Calculated properties

Formula & Symmetry & System & Theory & Remark & Result & measured \\
\hline
Mg2S4SeZn3 & R3m, #160 & at the lattice parameters of Cd2Zn3S4Se & DFT-PBEsol & - & static relative permittivity 8.9 & - \\
Cd5MgO6 & Cm, #8 & - & DFT-PBE & - & Cd-site bond length averaged over the 4 nearest neighbours 2.227 Å & - \\
O5SnW & Cm, #8 & - & DFT-PBEsol & doubtful & hole effective mass (harmonic mean over directions) 5.497 m_0 & - \\
GaScTe3 & P3m1, #156 & - & PBE+D3(BJ) & without LO-TO splitting & maximum zone-center phonon frequency (no LO-TO splitting) 298 cm-1 & - \\
InN4Sc3 & R-3m, #166 & uniaxial [0001] strain of -4.5% & DFT-PBEsol & - & mean transverse strain ε_trans 1.013 % & - \\
AuPt & R-3m, #166 & - & DFT-PBEsol & - & Debye temperature from elastic wave velocities 216.8 K & - \\
LuNaO6Ti2 & Amm2, #38 & at 7.5 gigapascals & DFT-PBE & - & calculated band gap 2.40 eV & - \\
GeSSe & P3m1 & - & DFT (LDA) & - & heat of formation -0.23 eV per atom & - \\
Na3As-type Na3Sb & - & under biaxial strain of -1.5% in the (0001) plane & WC & without LO-TO splitting & maximum zone-center phonon frequency (no LO-TO splitting) 212 cm-1 & - \\
TaWS2Se2 & - & sheet, -0.8% uniaxial strain in its plane, at right angles to a shortest lattice vector & DFT-r2SCAN & doubtful & WF 5.70 eV & - \\
AlAs6Ga5 & Pmm2, #25 & - & revPBE+D3 & doubtful: it includes the strain energy of another functional's geometry & heat of formation -0.39 eV per atom & - \\
Cd2HfO6Sn & R3, #146 & - & PBEsol+U & - & calculated band gap 1.73 eV & - \\
O3-CrNaO2 & R-3m, #166 & uniaxial [1-100] strain of -3% & DFT-r2SCAN & not the ground state & magnetization M 0.75 μB/atom & - \\
AgAu2CuNa12O8 & Amm2, #38 & - & DFT-HSE06 & - & calculated Eg (direct) 2.951 eV & - \\
Ga2Al2P3As & Amm2 & +2.4% uniaxial strain along [010] & DFT-PBE & - & strain energy 4.446 meV atom⁻¹; stress along the uniaxial loading direction (positive for tension) 2.782 GPa & - \\
AlAsGa3Sb3 & R3m, #160 & under biaxial strain of +3% in the (0001) plane & PET-MAD-S 1.6+D3(BJ) (machine-learned potential) & - & strain energy 18.73 meV atom⁻¹; mean in-plane stress (negative in compression) 3.519 GPa & - \\
MgCdZn2O4 & Cm & -1% biaxial strain in the (001) plane & PBE+D4 & - & calculated Eg (direct) 0.739 eV & - \\
RbGaF4 & I-4m2 & on the lattice of CsGaF4 & DFT-r2SCAN & - & calculated band gap 6.35 eV & - \\
MgS4SeZn4 & R3m, #160 & - & DFT-PBEsol & - & CBM effective mass 0.16 m_0 & - \\
H5K3Zn & I4/mcm, #140 & - & HSE06@PBE & - & calculated band gap 4.80 eV & - \\
HfZr3C4 & C2/m & +1.5% biaxial strain in the (010) plane & RPBE & - & strain energy 8.792 meV atom⁻¹; mean in-plane stress (negative in compression) 6.935 GPa & - \\
Al4La & I4/mmm, #139 & at the lattice parameters of SrAl4 & LDA (VWN) & - & electronic density of states near the Fermi level (within about 0.2 eV) 0.521 states/eV per atom & - \\
AlAsGaP & Cm, #8 & - & DFT-r2SCAN & - & volume 21.6 A^3/atom & - \\
Li2O5Si2 & Ccc2, #37 & - & DFT-PBE & - & heat of formation -2.61 eV per atom & formation enthalpy -2560 kJ/mol (powder, 298.15 K, hydrofluoric acid solution calorimetry) \\